{"compound": "open-framework Si (Si24)", "space_group": "Cmcm", "system": "-0.8% uniaxial strain along [001]", "method": "HSE06", "a-axis lattice constant [Å]": 3.828, "cell parameter along the b axis [Å]": 10.70, "cell length c [Å]": 12.57, "theoretical density [g/cm³]": 2.175, "mean nearest-neighbor separation [Å]": 2.334, "min. Si–1NN distance [Å]": 2.332, "expt.": "Si (Cmcm): a = 3.815, b = 10.684, c = 12.628 Å (single crystal, 100 K, single-crystal X-ray diffraction, on the paper's own axes); unstrained Si (Si24, Cmcm): density = 2.163 g/cm³"}
{"compound": "Pd4In", "space_group": "Imma", "method": "r²SCAN", "cell volume per atom [A^3/atom]": 16.0}
{"compound": "HfZr2Rh3", "space_group": "Immm", "method": "r²SCAN", "near-Fermi-level density of states (DOS, window half-width ≈ 0.2 eV) [states/eV per atom]": 0.426}
{"compound": "RbReO3Cl", "space_group": "P2_1/m", "method": "r²SCAN", "E_form [eV/atom]": -1.65}
{"compound": "SrHg5Bi4", "space_group": "P-3m1", "method": "mTASK", "near-Fermi-level density of states (DOS, window half-width ≈ 0.2 eV) [states/eV per atom]": 0.334}
{"compound": "KAg3ZrSe2S2", "space_group": "Cmm2", "system": "(001)-plane biaxial strain: +3%", "method": "r²SCAN", "cell volume per atom [A^3/atom]": 29.0}
{"compound": "TiMnIrGe", "space_group": "F-43m", "method": "r²SCAN", "cell volume per atom [A^3/atom]": 13.3}
{"compound": "Ge2BiIn3Te8", "space_group": "Pm", "method": "r²SCAN+rVV10", "mean bond length between the In site and its 6 nearest neighbours [Å]": 3.011}
{"compound": "Ta4Pd3Au", "space_group": "Pm", "system": "(100)-plane biaxial strain: +1%", "method": "r²SCAN", "a-axis lattice constant [Å]": 5.282, "cell parameter along the b axis [Å]": 4.647, "cell length c [Å]": 5.526, "theoretical density [g/cm³]": 15.19, "mean nearest-neighbor separation [Å]": 2.674, "min. Au–1NN distance [Å]": 2.700}
{"compound": "Co2SSe2", "space_group": "R-3m", "system": "at the lattice parameters of Mn2SSe2", "method": "rev-vdW-DF2", "near-Fermi-level density of states (DOS, window half-width ≈ 0.2 eV) [states/eV per atom]": 0.656}
{"compound": "BaCo2Si", "space_group": "Pmmn", "method": "r²SCAN", "near-Fermi-level density of states (DOS, window half-width ≈ 0.2 eV) [states/eV per atom]": 0.352, "degree of spin polarisation around E_F [%]": 13.05, "largest atomic spin magnetic moment [Bohr magnetons]": 1.620}
{"compound": "MnSiN2", "space_group": "P6_3/mmc", "method": "r²SCAN", "remark": "not the ground state", "bulk modulus K [GPa]": 219}
{"compound": "Zr2Te", "space_group": "Cmcm", "system": "(010)-plane biaxial strain: -1.5%", "method": "PBEsol", "near-Fermi-level density of states (DOS, window half-width ≈ 0.2 eV) [states/eV per atom]": 0.698, "energy relative to the unstrained structure [meV atom⁻¹]": 5.524, "average in-plane stress (σ_xx + σ_yy)/2 (tensile > 0) [GPa]": -2.839}
{"compound": "B2 NiMn", "space_group": "Pm-3m", "system": "+1% uniaxial strain along [001]", "method": "PBEsol", "near-Fermi-level density of states (DOS, window half-width ≈ 0.2 eV) [states/eV per atom]": 0.774, "⟨v_F⟩ [10⁵ m/s]": 3.299, "degree of spin polarisation around E_F [%]": -64.62, "largest atomic spin magnetic moment [Bohr magnetons]": 3.420, "energy relative to the unstrained structure [meV atom⁻¹]": -0.074, "uniaxial stress (tension positive) [GPa]": 0.094}
{"compound": "SnGeSe3", "space_group": "P-31m", "method": "TASK", "near-Fermi-level density of states (DOS, window half-width ≈ 0.2 eV) [states/eV per atom]": 0.381}
{"compound": "RhCo3Ni2Cu6", "space_group": "I4/mmm", "method": "MACE-MPA-0 (machine-learned potential)", "bulk modulus K [GPa]": 161}
{"compound": "BaCu2SnGe", "space_group": "I4mm", "method": "mBEEF", "near-Fermi-level density of states (DOS, window half-width ≈ 0.2 eV) [states/eV per atom]": 0.380}
{"compound": "Ba2AsBr", "space_group": "R-3m", "method": "PBEsol", "E_form [eV/atom]": -1.68}
{"compound": "C24H15F6O8BiS8", "space_group": "P-1", "method": "rVV10", "remark": "doubtful", "harmonic mean of the directional hole effective masses [mₑ]": 1.936}
{"compound": "InAlPSb", "space_group": "P3m1", "method": "AM05", "θ_D from the mean sound velocity [K]": 271.7}
{"compound": "Sn4PbSi3", "space_group": "Amm2", "method": "TPSS", "near-Fermi-level density of states (DOS, window half-width ≈ 0.2 eV) [states/eV per atom]": 0.095}
{"compound": "MgGa2Se2S2", "space_group": "C2", "method": "LDA", "cell volume per atom [A^3/atom]": 22.4}
{"compound": "HfV3Pb2C2", "space_group": "P3m1", "method": "RPA@r²SCAN", "E_form [eV/atom]": -0.32}
{"compound": "CaScCu2Ge2", "space_group": "P-3m1", "method": "HSE06", "computed energy band gap [eV]": 0.00}
{"compound": "3R-MoSe2", "space_group": "R3m", "system": "under uniaxial strain of -1% in the [0001] direction", "method": "HSE06+D3", "m_e* [mₑ]": 0.53, "expt.": "MoSe2 (P63/mmc): electron mass = 0.8 m_e (monolayer)"}
{"compound": "W3MoO12", "space_group": "I4mm", "method": "HSE06", "cell volume per atom [A^3/atom]": 13.9}
{"compound": "BaIrSiO6", "space_group": "P312", "method": "rev-vdW-DF2", "total magnetic moment per atom [μB/atom]": 0.17}
{"compound": "Y3Ru2Sn", "space_group": "P4/mmm", "method": "LDA", "cell volume per atom [A^3/atom]": 20.6}
{"compound": "Hf6InBi", "space_group": "Pm-3", "method": "PET-MAD-S 1.6 (machine-learned potential)", "VRH shear modulus G [GPa]": 44.05, "E_Hill [GPa]": 115.5, "single-crystal elastic constant C11 [GPa]": 195.2, "single-crystal elastic constant C12 [GPa]": 54.89, "single-crystal elastic constant C44 [GPa]": 31.96, "Poisson's ratio from the Hill-averaged bulk and shear moduli": 0.311}
{"compound": "RbLiGeF6", "space_group": "P312", "system": "(11-20)-plane biaxial strain: +1%", "method": "HSE06", "computed energy band gap [eV]": 8.62}
{"compound": "Lu3MnFeSb3O14", "space_group": "R-3m", "method": "PBEsol", "remark": "not the ground state", "E_form [eV/atom]": -2.19}
{"compound": "BiTe", "space_group": "Fm-3m", "method": "HSE06", "computed energy band gap [eV]": 0.00}